hexagonal HfWN2 [P-6m2, no. 187]
functional: r²SCAN
volume: 11.0 Å³/atom

trigonal aluminium arsenate [P3_121, no. 152]
functional: PBEsol
volume: 13.9 Å³/atom
measured: volume = 13.68 Å³/atom (diffraction)

1T-tin(IV) sulfide
functional: r2SCAN+rVV10
volume: 23.1 Å³/atom

triclinic In8AlGaP6As4 [P1, no. 1]
functional: PBE+D3(BJ)
volume: 25.7 Å³/atom

cubic tellurium [Pm-3m, no. 221]
functional: PBE
volume: 32.8 Å³/atom
measured: Te (P3121): volume = 34.00 Å³/atom (diffraction)

orthorhombic TiAl4 [Immm, no. 71]
functional: PBE
volume: 16.4 Å³/atom

TiZrNbN3 [Fmm2]
functional: PET-MAD-S 1.6 (machine-learned potential)
volume: 10.9 Å³/atom

monoclinic Ge2BiSb3Te8 [Pm, no. 6]
functional: rev-vdW-DF2
volume: 31.6 Å³/atom